Calculated properties

| Formula | Space group | Case | experimental value | Theory | Remark | Result |
|---|---|---|---|---|---|---|
| Gd2Ni21C6 | Fm-3m | - | - | PBE+U | - | total magnetic moment per atom 0.47 Bohr magnetons per atom |
| MgZnAl4O8 | F-43m, cubic | +2.25% isotropic strain within the (001) plane | - | SevenNet-l3i5 (machine-learned potential) | - | atomic volume 9.9 Å³ per atom |
| TaSiC2 | P3m1 | - | - | PET-OMat-S (machine-learned potential) | - | compression modulus 189 GPa |
| Bi2Te3 | R-3m, rhombohedral | -0.8% isotropic strain within the (0001) plane | - | r²SCAN+D3(BJ)-ATM+SOC | - | ΔE vs. the undeformed cell 0.872 meV atom⁻¹; average in-plane stress (σxx + σyy)/2 (tensile > 0) -0.505 GPa |
| WTe2 | - | ultrathin sheet, in-plane uniaxial ε = +1.6%, ⊥ shortest lattice translation | - | CHGNet 0.3.0 (machine-learned potential) | - | lowest optical phonon frequency at Γ (imaginary shown as negative) 83.01 cm^-1 |
| Er4Dy7Mn4Pb9 | Cmmm, orthorhombic | - | - | PBE | - | a 14.11 Å; unit-cell edge length b 21.14 Å; lattice parameter c 4.136 Å |
| LaGa2 | P6/mmm, hexagonal | lattice fixed to that of YGa2 | - | PBEsol | - | avg. NN distance rNN 2.647 Å; average nearest-neighbor distance at the 12-coordinate La site 3.139 Å |
| ordered Hf0.5Zr0.5O2 | P2_1/c, monoclinic | - | - | HSE06@PBE | - | calculated minimum vertical band gap 5.703 eV |
| BaSrTi2O6 | Cm, monoclinic | +3% isotropic strain within the (001) plane | unstrained Ba0.5Sr0.5TiO3 (alloy, Pm-3m): static permittivity = 1994 (ceramic, 298 K, at 100 MHz) | PBEsol | doubtful | low-frequency dielectric constant 46.7 |
| SrMgTi2O6 | I4mm, tetragonal | - | - | PBEsol | doubtful | me* 0.81 m₀ |
| TiTaSi4 | F222 | - | - | PET-OMAD-S (machine-learned potential) | - | atomic volume 14.1 Å³ per atom |
| TiW2NbSi4 | Pmm2, orthorhombic | +2.4% [100] uniaxial strain | - | PBE | - | atomic volume 15.4 Å³ per atom |
| Ti6SeS5 | P-6m2, hexagonal | +1.5% isotropic strain within the (0001) plane | - | PBE | - | DOS within ~0.4 eV of EF 0.641 states/eV per atom |
| Fe2Co3Ni3 | P4mm | - | - | MACE-MPA-0 (machine-learned potential) | - | elastic stiffness coefficient c44 119.0 GPa |
| wurtzite GaAs | - | +3% isotropic strain within the (0001) plane | GaAs (P63mc): highest zone-centre phonon = 267 cm⁻¹ (nanostructure, Raman scattering at room temperature) | PBEsol+D3 | without LO-TO splitting | top zone-centre optical mode 263 cm^-1 |
| Ag3Sn | Fm-3m, cubic | - | - | PW91 | - | DOS within ~0.2 eV of EF 0.230 states/eV per atom; mean Fermi speed 11.19 10⁵ m/s |
| PdNiAg2 | Pmmm, orthorhombic | non-spin-polarized | - | rSCAN | doubtful | DOS within ~0.4 eV of EF 0.894 states/eV per atom |
| cubic Rb2S | - | -1% isotropic strain within the (001) plane | - | PBE | without LO-TO splitting | top zone-centre optical mode 142 cm^-1 |
| β-Ge3N4 | P63/m | +1.2% biaxial strain in the (0001) plane | - | PBEsol | doubtful | directionally averaged hole effective mass (harmonic mean) 3.569 m₀; ΔE vs. the undeformed cell 4.099 meV atom⁻¹ |
| GaAl2N3 | P3m1 | - | - | PBEsol | - | me* 0.26 m₀ |
| Cd2Zn2S3Se | P3m1, trigonal | +0.5% [0001] uniaxial strain | - | PBE+D4 | - | atomic volume 23.2 Å³ per atom |
| Sr2YSbO6 | Fm-3m, cubic | - | - | r²SCAN | doubtful | directionally averaged hole effective mass (harmonic mean) 1.335 m₀ |
| Sr2AlNbO6 | P4/mmm, tetragonal | -1.6% isotropic strain within the (001) plane | - | optB88-vdW | - | atomic volume 12.0 Å³ per atom |
| WRu2Al | Fm-3m, cubic | - | - | SevenNet-l3i5 (machine-learned potential) | without LO-TO splitting | top zone-centre optical mode 238 cm^-1 |